Calculations on PbZnSe2 (No. 187) with rev-vdW-DF2 yield a ΔHf of -0.40 eV/atom.

With RPBE, we obtain for cristobalite-type germania (No. 92) an elastic constant C44 of 39.12 GPa.

Calculations on KScHf2O6 (Amm2) (at 10 GPa) with DFT-PBE yield a volume of 13.2 A^3/atom.

Calculations on SrAl2HfO6 (No. 155) with DFT-PBEsol yield a ΔHf of -3.06 eV/atom.

Calculations on Ga3AlN4 (Cm) (+3% uniaxial strain along [001]) with DFT-PBEsol yield an electron band mass of 0.20 m_e.

With DFT-PBE, we obtain for YAlN2 (No. 156) an electron band mass of 0.34 m_e.

With PET-MAD-S 1.6 (machine-learned potential), we obtain for Cs2NaSbCl6 (No. 123) (ordered P4/mmm structure with 67% unlike-atom pairs) a relative energy E_rel (reference: Fm-3m ordering) of 25.91 meV/atom.

With WC, we obtain for Lu2GaAlO6 (No. 8) a volume of 11.7 A^3/atom.

With GFN1-xTB (tight binding), we obtain for In6GaAlP8 (No. 6) a volume of 25.2 A^3/atom.

With DFT (r2SCAN), we obtain for SiGe (No. 156) (remark: doubtful: it includes the strain energy of another functional's geometry) a ΔHf of 0.02 eV/atom.

With Tersoff (force field), we obtain for Ge3Si (No. 187) (uniaxial strain ε = -1% along [0001]) an E_strain of 1.100 meV/atom and a uniaxial normal stress (compression negative) of -1.612 GPa.

With DFT-PBE, we obtain for KBaI3 (No. 127) a ΔHf of -1.74 eV/atom.

With DFT-PBEsol, we obtain for YScSi2O7 (No. 5) a computed minimum direct energy gap of 4.950 eV.

With GFN1-xTB (tight binding), we obtain for Pb6HgZnTe8 (P2/m) a volume of 29.1 A^3/atom.

Calculations on BiRuAl2O6 (No. 146) with PET-OMat-S (machine-learned potential) yield a lowest ω_opt(Γ) (< 0 if imaginary) of 128.8 cm⁻¹.

With DFT (LDA), we obtain for Tl2MgZnH6 (No. 225) (biaxially strained by +2.4% in the (110) plane, cell otherwise fixed) an electron band mass of 0.26 m_e.

Calculations on ScYAlN3 (No. 156) with PET-MAD-S 1.6 (machine-learned potential) yield a bulk elastic modulus of 189 GPa.

With RPBE, we obtain for Sr2LaRuO6 (R-3) (remark: not the ground state) a computed Eg of 0.45 eV.

Calculations on Ca2ZrSnO6 (No. 25) with DFT-PBEsol yield a volume of 13.7 A^3/atom.

Calculations on zirconium silicate (No. 5) with DFT (r2SCAN) (remark: doubtful) yield a directionally averaged hole effective mass (harmonic mean) of 2.376 m_e.

Calculations on SrHfS3 (P4mm) with AM05 (remark: doubtful: it includes the strain energy of another functional's geometry) yield a ΔHf of -1.64 eV/atom.

With DFT-PBE, we obtain for Ba2ZrTiO6 (Amm2) (remark: without LO-TO splitting) a highest Γ-point phonon frequency of 681 cm⁻¹.

With DFT-PBE, we obtain for MgZn5O6 (P3m1) a directionally averaged hole effective mass (harmonic mean) of 0.593 m_e.

With hybrid DFT (HSE06), we obtain for a 2D sheet of PbSnO2 (uniaxial ΔL/L0 = +0.5% along the in-plane direction orthogonal to a shortest lattice vector) a computed minimum direct energy gap of 3.398 eV.

Calculations on lithium hexafluorohafnate (No. 162) with DFT-PBEsol yield a mean high-frequency relative permittivity of 2.272, a static refractive index n(0) averaged over directions of 1.507 and a ne − no of 0.009.

With DFT-PBEsol, we obtain for RuCo3Ge2Si2 (No. 8) (biaxially strained by -3% in the (001) plane, cell otherwise fixed) an electronic DOS in a window of about ±0.2 eV centered on the Fermi energy of 0.528 states/eV per atom, an E_strain of 33.92 meV/atom and an avg. in-plane stress (+ = tension) of -15.37 GPa.

With DFT-PBEsol, we obtain for CsRbSnF6 (No. 156) a computed minimum direct energy gap of 5.435 eV.

Calculations on Pd4InBi (P-6m2) (at 8 GPa) with DFT-PBE yield a lattice parameter along the a axis of 4.590 Å, a length of lattice vector c of 5.611 Å, a crystal density of 12.16 g cm⁻³, a ⟨dNN⟩ of 2.686 Å and a mean distance between the Pd site and its first-shell neighbors of 2.926 Å.

With DFT-PBEsol, we obtain for PbGeZrTiO6 (No. 25) a ΔHf of -2.37 eV/atom.

Calculations on Zr2PtNiGe2 (P-4m2) with DFT (r2SCAN) yield a crystal density of 8.850 g cm⁻³, a ⟨dNN⟩ of 2.574 Å, a lattice parameter along the a axis of 4.240 Å, a length of lattice vector c of 6.068 Å and an average of the 10 shortest interatomic distances from the Zr site of 2.850 Å.

Calculations on B1 indium nitride (in the ScN lattice) with DFT-PBE yield a bulk elastic modulus of 294 GPa. As measured, unstrained InN (Fm-3m) has a bulk modulus of 170 GPa.

Calculations on Ca2SrP2O8 (No. 166) (uniaxial strain ε = +1.2% along [0001]) with HSE06@PBE yield a computed minimum direct energy gap of 7.450 eV.